Computed values

Q: What does DFT (PBEsol) give for orthorhombic Y2SSe2 (space group #71)?
A: The static k value is 17.1.

Task: estimate the DFT (PBEsol) result for weberite-type La3TaO7 (-1% [100] uniaxial strain) (remark: without LO-TO splitting).
Answer: highest optical phonon frequency at Γ 837 cm^-1

Task: estimate the DFT (PBEsol) result for tetragonal CuInSiS4 (space group #82) (-1% equibiaxial strain in (001)).
Answer: cell volume per atom 21.0 A^3/atom

Q: What does PBEsol+U give for tetragonal BaLaTi2O5 (space group #123)?
A: The cell volume per atom is 13.4 A^3/atom.

Q: What does PET-MAD-S 1.6 (machine-learned potential) give for SnSi5N8 (space group Pm)?
A: The cell volume per atom is 11.3 A^3/atom.

Task: estimate the DFT (r2SCAN) result for Ti (space group Ibam).
Answer: average DOS within approximately ±0.2 eV of the Fermi level 1.027 states/eV per atom

Task: estimate the DFT (PBEsol) result for Lu6As2PSb3 (space group C2/m).
Answer: average distance from the Lu site to its 6 nearest neighbors 2.889 angstrom

Task: estimate the RS-DDH result for CsKRb2Mg4Bi4 (space group I4mm) (on the lattice of CsKRb2Mg4Sb4).
Answer: calculated VBM–CBM gap 1.13 eV

Task: estimate the DFT (PBEsol) result for orthorhombic Sc3InB4 (space group #47) (remark: without LO-TO splitting).
Answer: highest optical phonon frequency at Γ 819 cm^-1

Q: What does GFN1-xTB (tight binding) give for rhombohedral TiSi3C4 (space group #160) (P = 8 GPa)?
A: The calculated VBM–CBM gap is 0.68 eV.

Task: estimate the BEEF-vdW result for Hf3Mo2WN6 (space group R32).
Answer: formation energy from the elements -0.79 eV/atom

Q: What does PBEsol+U give for cubic AlNbO4 (space group #216) (remark: without LO-TO splitting)?
A: The highest optical phonon frequency at Γ is 1024 cm^-1.

In the lab, Na2ZnSnS4 (tetragonal, I-4) shows a band gap of 3.1 eV.
Task: estimate the hybrid DFT (HSE06) result for tetragonal Na2ZnSnS4 (space group #121).
Answer: calculated VBM–CBM gap 2.56 eV

Task: estimate the WC result for V2Pd (space group Fd-3m) (remark: doubtful: it includes the strain energy of another functional's geometry).
Answer: formation energy from the elements -0.09 eV/atom

Task: estimate the DFT (PBEsol) result for cubic Ba6ZrSe8 (space group #225).
Answer: cell volume per atom 35.4 A^3/atom

Task: estimate the DFT (PBEsol) result for cubic Sr2TiGeO6 (space group #225) (remark: doubtful).
Answer: average electron effective mass 1.46 m_e

Q: What does SevenNet-0 (machine-learned potential) give for cubic TiNH (space group #216) (using the ZrNH cell parameters)?
A: The lowest optical phonon frequency at Γ (imaginary shown as negative) is -343.3 cm^-1.

Q: What does rVV10 give for trigonal CdPbSeTe (space group #156) (P = 3 GPa) (remark: without LO-TO splitting)?
A: The highest optical phonon frequency at Γ is 169 cm^-1.

Task: estimate the DFT (LDA) result for beta-As2Te3 (space group R-3m) (-0.8% biaxial strain in the (0001) plane).
Answer: E(ε) − E(0) 0.992 meV per atom and average in-plane normal stress (+ tensile, − compressive) -0.737 GPa

Task: estimate the HSEsol result for tetragonal Ti2CuGe (space group #123) (+1% equibiaxial strain in (001)) (remark: without LO-TO splitting).
Answer: highest optical phonon frequency at Γ 340 cm^-1

Experiment gives unstrained Mg2Si (Fm-3m) a smallest direct gap of 2.17 eV.
Q: What does hybrid DFT (HSE06) give for antifluorite Mg2Si (-1% equibiaxial strain in (111))?
A: The calculated direct band gap is 2.640 eV.

Q: What does r2SCAN-L give for NbPtGa (space group F-43m)?
A: The average electron effective mass is 0.14 m_e.

In experiments on TiB2 (P6/mmm), the volume is 8.55 Å³/atom (diffraction).
Q: What does rSCAN give for AlB2-type TiB2 (space group P6/mmm)?
A: The cell volume per atom is 8.5 A^3/atom.

Q: What does r2SCAN+D4 give for trigonal RaP2O6 (space group #162) (remark: without LO-TO splitting)?
A: The highest optical phonon frequency at Γ is 914 cm^-1.

Task: estimate the LAK result for RuCu3Ni2 (space group P3m1).
Answer: net magnetic moment μ 0.45 μB per atom

Q: What does DFT (r2SCAN) give for MgCd2ZnS4 (space group Pmm2)?
A: The mass per unit volume is 3.971 g cm⁻³, the mean distance to the closest neighbouring atom is 2.419 angstrom, the lattice parameter a is 4.018 angstrom, the lattice parameter b is 8.058 angstrom, the lattice parameter c is 5.717 angstrom and the average distance from the S site to its 4 nearest neighbors is 2.470 angstrom.

Measurements on unstrained GaAs (F-43m) find a highest zone-centre phonon of 269.1 cm⁻¹ (polycrystal, 295 K, micro-Raman).
Task: estimate the hybrid DFT (HSE06) result for tetragonal GaAs (space group #136) (ε_biax = +3.6% in the (001) plane, all other strains zero) (remark: without LO-TO splitting).
Answer: highest optical phonon frequency at Γ 262 cm^-1

Task: estimate the DFT (r2SCAN) result for Pd3O8 (space group R-3).
Answer: cell volume per atom 11.0 A^3/atom

Q: What does SOGGA give for tetragonal MgHg2Te3 (space group #119)?
A: The lowest optical phonon frequency at Γ (imaginary shown as negative) is 21.20 cm^-1.

Task: estimate the PET-OMat-S (machine-learned potential) result for monoclinic Al4N3Sb (space group #8).
Answer: cell volume per atom 15.2 A^3/atom

Task: estimate the DFT (LDA) result for orthorhombic K2PtTe2 (space group #36).
Answer: average electron effective mass 0.47 m_e

Task: estimate the DFT (LDA) result for tetragonal Mg3BN3 (space group #123).
Answer: formation energy from the elements -1.08 eV/atom